Computed values

PET-OMat-S (machine-learned potential) predicts that MoTa₃O₆ (R3) has an elastic stiffness constant C11 of 221.7 GPa, an elastic stiffness constant C12 of 224.7 GPa, an elastic stiffness constant C13 of 192.4 GPa, an elastic stiffness constant C33 of 329.7 GPa, an elastic stiffness constant C44 of 127.8 GPa and a highest zone-center phonon frequency of the computed cell of 590.5 cm^-1.
PBEsol gives TiTaC (P3m1) (remark: doubtful: the cell is unstable against strain in DFT) an elastic stiffness constant C11 of 428.0 GPa, an elastic stiffness constant C12 of 106.0 GPa, an elastic stiffness constant C13 of 92.28 GPa, an elastic stiffness constant C33 of 395.1 GPa and an elastic stiffness constant C44 of -63.94 GPa.
PET-OMAD-S (machine-learned potential) predicts that β-tritin tetranitride has an elastic stiffness constant C11 of 152.2 GPa, an elastic stiffness constant C12 of 108.5 GPa, an elastic stiffness constant C13 of 68.74 GPa, an elastic stiffness constant C33 of 238.1 GPa and an elastic stiffness constant C44 of -14.99 GPa.
MACE-MPA-0 (machine-learned potential) gives Cr₂AgK₂RbO₈ (P3̄m1) an elastic stiffness constant C11 of 39.12 GPa, an elastic stiffness constant C12 of 25.73 GPa, an elastic stiffness constant C13 of 18.79 GPa, an elastic stiffness constant C33 of 57.96 GPa, an elastic stiffness constant C44 of -8.04 GPa and a highest zone-center phonon frequency of the computed cell of 937.1 cm^-1.
MACE-MPA-0+D3(BJ) (machine-learned potential) gives ZnSn₃O₄ (I4mm) (remark: doubtful: the cell is unstable against strain in DFT) an elastic stiffness constant C11 of 146.0 GPa, an elastic stiffness constant C12 of 16.85 GPa, an elastic stiffness constant C13 of 20.06 GPa, an elastic stiffness constant C33 of 31.06 GPa and an elastic stiffness constant C44 of 7.38 GPa.
MACE-MPA-0 (machine-learned potential) predicts that BaZrO2 (R3m) has an elastic stiffness constant C11 of 112.1 GPa, an elastic stiffness constant C12 of 79.24 GPa, an elastic stiffness constant C13 of 38.13 GPa, an elastic stiffness constant C33 of 117.2 GPa and an elastic stiffness constant C44 of 9.44 GPa.
PBEsol predicts that LaPb₂PO₆ (Fm3̄m) (remark: doubtful: the cell is unstable against strain in DFT) has an elastic stiffness constant C11 of 279.8 GPa, an elastic stiffness constant C12 of 99.26 GPa and an elastic stiffness constant C44 of -153.6 GPa.
PET-OMat-S (machine-learned potential) gives AgBS2 (I-42d) an elastic stiffness constant C11 of 135.2 GPa, an elastic stiffness constant C12 of 78.65 GPa, an elastic stiffness constant C13 of 74.31 GPa, an elastic stiffness constant C33 of 107.0 GPa and an elastic stiffness constant C44 of -51.66 GPa.
PET-OMAD-S (machine-learned potential) gives TlMgCl3 (P63/mmc) an elastic stiffness constant C11 of 40.14 GPa, an elastic stiffness constant C12 of 16.22 GPa, an elastic stiffness constant C13 of 7.31 GPa, an elastic stiffness constant C33 of 55.44 GPa, an elastic stiffness constant C44 of -6.03 GPa and a highest zone-center phonon frequency of the computed cell of 389.3 cm^-1.
SevenNet-0 (machine-learned potential) predicts that AlGa₂AsSb₂ (I4̄m2) has an elastic stiffness constant C11 of 46.75 GPa, an elastic stiffness constant C12 of 61.47 GPa, an elastic stiffness constant C13 of 36.77 GPa, an elastic stiffness constant C33 of 74.12 GPa and an elastic stiffness constant C44 of 3.33 GPa.
PBEsol gives CuCo (P6₃/mmc) an elastic stiffness constant C11 of 330.8 GPa, an elastic stiffness constant C12 of 187.6 GPa, an elastic stiffness constant C13 of 105.1 GPa, an elastic stiffness constant C33 of 330.0 GPa, an elastic stiffness constant C44 of 59.85 GPa and a ν (Hill average) of 0.332.
In the lab, AgMg (Pm-3m) shows a C11 of 87.2 GPa (beta', single crystal, 77 K), a C12 of 56.35 GPa (single crystal, 300 K, ultrasonic pulse-echo) and a C44 of 49.4 GPa (beta', single crystal, 200 K). EAM (force field) gives B2 AgMg (Pm3̄m) an elastic stiffness constant C11 of 72.97 GPa, an elastic stiffness constant C12 of 76.48 GPa and an elastic stiffness constant C44 of 50.65 GPa.